Task: estimate the r2SCAN+rVV10 result for iron pyroborate in P-1, triclinic.
Answer: net spin moment 0.00 μ_B/atom

Task: estimate the r²SCAN result for ordered Rb0.5K1.5O in P4/nmm, tetragonal.
Answer: atomic volume 22.5 Å³ per atom

Q: What does r2SCAN+rVV10 give for NaAcTc2O6 in Cmcm, orthorhombic?
A: The site magnetic moment (max.) is 1.48 μB, the μ_0M_s is 0.00 T and the energy gain of the FM state over the most stable alternative spin configuration is -331 meV per magnetic atom.

Experiment gives Na3AgS2 (Ibam) a volume of 23.06 Å³/atom (diffraction).
Task: estimate the GGA-PBE result for Na3AgS2 in Ibam, orthorhombic.
Answer: atomic volume 23.8 Å³ per atom

Q: What does r2SCAN+rVV10 give for RbTl4Cl5 in P4/m?
A: The heat of formation is -1.43 eV/atom.

Task: estimate the r2SCAN+rVV10 result for YZrI6 in R32, rhombohedral.
Answer: atomic volume 40.3 Å³ per atom

Q: What does r²SCAN give for CdFe2SiN4 in Pmn21?
A: The max. AM spin splitting is 0.16 eV, the mean altermagnetic band splitting is 0.029 eV and the energy gain of the most stable altermagnetic configuration over the lowest non-altermagnetic one is 8.8 meV per magnetic atom.

Q: What does r²SCAN give for NdZn4SbAs3 in R3m, rhombohedral?
A: The atomic volume is 23.0 Å³ per atom.